formula, space group, system, expt., method, remark, computed smallest valence-to-conduction band gap at the same k-point [eV]
CdHgZnSe3, Cm, "(010) surface, 4.2 Å film", -, HISS, -, 2.914
Rb5H3Cl2, C2/m, -, -, HSE12s, -, 4.313
PbSnS2, P-3m1, "(10-10) surface, 8.3 Å film", -, HSE, "doubtful: the cells may differ in a second way, such as a distortion that only some of them made, so their differences needn't come from the stated change", 0.879
(11-20)-oriented K2Pb2AsSb surface, P3m1, 6.6 Å thick layer, -, HSE, -, 0.805
Sb2S3, P21/c, "sheet, 2 layers", "bulk Sb2S3 (Pnma): smallest direct gap 1.72 eV (single crystal, direct, optical absorption)", HISS, -, 3.023
(100)-oriented strontium zinc tungstate surface, I4/m, 5.5 Å thick layer, -, HSE, -, 4.639
(11-20)-oriented FrZnBi surface, P-6m2, 9.4 Å thick layer, -, HSE, -, 1.146
SrHF, P4/nmm, "(101) surface, 13.3 Å film", -, MS0, -, 3.800
calcium molybdate, I4_1/amd, -, "CaMoO4 (tetragonal scheelite, I41/a): band gap 4.5 eV (single crystal, optical absorption)", GGA-PBEsol, -, 3.762
(010)-oriented LiTlZnSe2 surface, C2/m, 6.2 Å thick layer, -, DFT-LDA, -, 1.712
Nb2Mo2S3Se5, Cm, -, -, HISS, doubtful, 0.582
(110)-oriented Fr2ScInCl6 surface, Fm-3m, 11.6 Å thick layer, -, r²SCAN, -, 2.430